DFT results

crystal & space group & system & method & remark & result & expt. \\
\hline
HfSnS4 & P21 & (100) surface, 18.6 Å film & PBE & - & ionization energy 6.46 eV & - \\
ordered GaTe0.5Se0.5 & - & 2D sheet & revPBE+D3(BJ) & doubtful & ionization energy 5.36 eV & - \\
rhombohedral Sb & R-3m & As substituting for Sb, 1 in 32 & r²SCAN & - & lattice constant a 4.327 Å; lattice constant c 11.61 Å; mean distance from the doped site to its 3 nearest neighbours 2.742 Å; change in volume per atom -0.871 % & - \\
PbCdSe2 & P4/mmm & - & LDA & - & lattice constant a 4.118 Å; lattice constant c 5.800 Å; density 8.061 g/cm³; mean distance to the nearest neighbour 2.900 Å; mean distance from Se to its 6 nearest neighbours 2.908 Å & - \\
A-type Lu2O3 & P-3m1 & (0001)-oriented surface, 11.4 Å thick film & r²SCAN & - & ionization energy 6.73 eV & - \\
In2AsSb & Pmn21 & - & PBE & - & volume 33.0 Å³/atom & - \\
monoclinic Ba2BiTaO6 & - & (010)-oriented surface, 12.1 Å thick film & AM05 & - & electron affinity 2.13 eV & - \\
rutile SnO2 & P42/mnm & (001)-oriented surface, 8.0 Å thick film & r²SCAN & - & calculated band gap 1.04 eV & bulk SnO2 (P42/mnm): band gap = 3.6 eV (300 K, optical) \\
BaSrCa8 & P4/m & (110) surface, 18.6 Å film & PBEsol & - & density of states within about 0.2 eV of the Fermi level 1.369 states/eV per atom & - \\
CsCd4As3 & P4/mmm & - & LDA & - & calculated gap between filled and empty levels 0.092 eV & - \\
TiMoC & P3m1 & - & PBE & doubtful: it includes the strain energy of another functional's geometry & energy of formation -0.51 eV/atom & - \\
CaHCl & P63/mmc & - & HSE06@PBE & - & calculated band gap 5.05 eV & - \\
B4N3P & Cm & (010)-oriented surface, 4.1 Å thick film & r²SCAN & - & surface energy 1.54 J/m2 & - \\
CsK3Tl4O4 & P1 & - & PBEsol & - & mean electronic relative permittivity 5.160; long-wavelength refractive index (mean over directions) 2.272 & - \\
ordered W0.6Mo0.4 & C2/m & (100)-oriented surface, 13.0 Å thick film & PBE & - & surface energy 3.42 J/m2 & - \\
beta-MoSi2 & P6222 & (0001)-oriented surface, 4.4 Å thick film & PBE & doubtful: it includes the strain energy of another functional's geometry & surface energy 2.05 J/m2 & - \\
δ′-Ti2N & I41/amd & nitrogen-site carbon (C_N), x_C = 10% & LDA & - & density of states within about 0.4 eV of the Fermi level 0.463 states/eV per atom & - \\
ScTaO4 & Cmmm & (100) surface, 6.7 Å film & PBE & - & surface energy 1.28 J/m2 & - \\
BaSnS2 & - & (010)-oriented slab, thickness ~12 Å, Pb replacing the outermost Ba atoms & HSE06@PBE & - & electron affinity 2.90 eV & - \\
zinc-blende AlSb & - & (110)-oriented surface, 13.2 Å thick film & r²SCAN & - & ionization energy 5.08 eV & ionisation energy = 5.22 eV ((110) face) \\
3R-WS2 & - & 2D sheet, 5 monolayers & PBE+D3(BJ) & - & cleavage energy 0.58 J/m2 & - \\
w-BN & P63mc & - & LDA & - & calculated widest gap near the Fermi level 5.090 eV; calculated gap between filled and empty levels 5.090 eV & BN (phase not stated): band gap = 5.9 eV (298 K) \\
HgCd2S2Se & P3m1 & (11-20)-oriented surface, 4.2 Å thick film & PBE+D3 & - & ionization energy 5.67 eV & - \\
rock-salt ScP & - & (001)-oriented surface, 8.0 Å thick film & r²SCAN & - & density of states within about 0.2 eV of the Fermi level 0.071 states/eV per atom & - \\